Calculated properties

When CaInSiH (P3m1) is calculated with DFT (r2SCAN), the ΔE$_{f}$ is -0.3 eV per atom.
We ran r²SCAN50 on cubic F$_{6}$TiZn (#225) (-3% biaxial strain in the (001) plane) and found that its computed minimum vertical band gap is 10.82 eV.
We ran DFT (r2SCAN) on monoclinic GeHf (#11) and found that its N(E) within ~0.4 eV of E$_{F}$ is 0.335 states/eV per atom and its highest phonon frequency at q = 0 for the cell used in the calculation is 246.0 cm^-1.
We ran optPBE-vdW on TaRuAl (Imma) and found that its ΔE$_{f}$ is -0.3 eV per atom.
In experiments on MgCO3 (R-3c) at ambient pressure, the C11 is 259 GPa (ultrasonic) and the C12 is 75.6 GPa (ultrasonic). In experiments on MgCO3 (calcite type, R-3c) at ambient pressure, the shear modulus is 67.93 GPa (298 K, Hill average of single-crystal stiffnesses, ultrasonic pulse). In experiments on MgCO3 (magnesite, R-3c) at ambient pressure, the Young's modulus is 169.7 GPa and the C13 is 58.8 GPa (298 K). We ran DFT (r2SCAN) on magnesite (MgCO3) (R-3c) (at 10 GPa) and found that its Voigt–Reuss–Hill shear modulus is 89.31 GPa, its Hill Young's modulus E$_{H}$ is 227.4 GPa, its elastic constant C$_{11}$ is 349.9 GPa, its elastic constant C$_{12}$ is 112.6 GPa and its elastic constant C$_{13}$ is 101.9 GPa.
When NaAlP2Se3S3 (P1) is calculated with r²SCAN+D3(BJ) (remark: without LO-TO splitting), the top zone-centre optical mode is 550 cm^-1.
We ran MACE-MPA-0 (machine-learned potential) on tetragonal AgCuMg$_{4}$ (#123) and found that its ΔE$_{f}$ is -0.1 eV per atom.
We ran DFT (r2SCAN) on MoTa2W3 (P2/m) and found that its electron-phonon interaction constant lambda is 0.214 and its average distance an electron travels between collisions at 300 K is 19.40 nm.
When orthorhombic Ta$_{5}$W (#65) is calculated with hybrid DFT (HSE06), the mean atomic volume is 18 Å³ per atom.
When tetragonal Al$_{5}$Rh$_{3}$Ru$_{2}$ (#123) is calculated with MACE-MPA-0 (machine-learned potential), the elastic constant C$_{44}$ is 121.0 GPa, the Hill-averaged Poisson ratio is 0.240, the longitudinal wave velocity of the polycrystalline aggregate is 6.853 km s⁻¹, the transverse elastic wave velocity in the polycrystal is 4.008 km s⁻¹ and the elastic Debye temperature θ$_{D}$ is 555.1 K.
We ran mBEEF on tetragonal I$_{4}$KLi$_{2}$Na (#121) and found that its ΔE$_{f}$ is -1.5 eV per atom.
We ran DFT (r2SCAN) on monoclinic CdCu$_{2}$GeSSeTe$_{2}$ (#8) and found that its lowest zone-center optical phonon frequency (negative if imaginary) is 45.50 cm^-1.
We ran DFT (r2SCAN) on tetragonal Ba$_{2}$CuMoN (#123) and found that its computed VBM–CBM gap is 0.0 eV.
We ran DFT (PBEsol) on tetragonal Al$_{2}$MoPt (#123) (-3% biaxial strain in the (001) plane, other dimensions held) and found that its lowest zone-center optical phonon frequency (negative if imaginary) is 128.3 cm^-1.
We ran PBEsol+SOC on tetragonal BaMn$_{2}$Sn$_{2}$ (#139) and found that its total magnetic moment per atom is 0.0 μB/atom.
We ran DFT-LDA on tetragonal CdGeNa$_{2}$S$_{4}$ (#82) and found that its m$_{e}$* is 0.28 mₑ.
We ran DFT-LDA on orthorhombic AlN$_{4}$Sc$_{2}$Y (#47) (remark: doubtful: the gap is so narrow that the bands may be crossed or inverted) and found that its computed minimum vertical band gap is 0.222 eV.
We ran SevenNet-l3i5 (machine-learned potential) on tetragonal BaIn$_{3}$Pt (#107) and found that its mean atomic volume is 28 Å³ per atom.
When tetragonal BC$_{3}$Fe$_{4}$Y$_{4}$ (#107) is calculated with PET-OMat-S (machine-learned potential), the K$_{0}$ is 92 GPa.
We ran DFT (PBEsol) on orthorhombic Nb$_{11}$Os (#71) (at 3 GPa) and found that its N(E) within ~0.4 eV of E$_{F}$ is 1.059 states/eV per atom.
When orthorhombic ordered Ba$_{2}$Sb$_{0.25}$P$_{0.75}$ (#38) is calculated with DFT (r2SCAN) (remark: doubtful: the cell and its end members may not have kept one structure), the ΔE$_{mix}$ vs. I4/mmm Ba$_{2}$Sb and I4/mmm Ba$_{2}$P is 17.12 meV/atom.
When tetragonal FeMn$_{3}$Ni$_{2}$ (#123) (-3% biaxial strain in the (110) plane) is calculated with MEAM (force field) (remark: without LO-TO splitting), the top zone-centre optical mode is 346 cm^-1.
We ran DFT (PBEsol) on chalcopyrite BeGeP$_{2}$ and found that its mean atomic volume is 17 Å³ per atom.
We ran r²SCANh on cubic CaO$_{8}$Sc$_{4}$Sr (#216) (+0.75% biaxial strain in the (110) plane) and found that its computed minimum vertical band gap is 5.425 eV.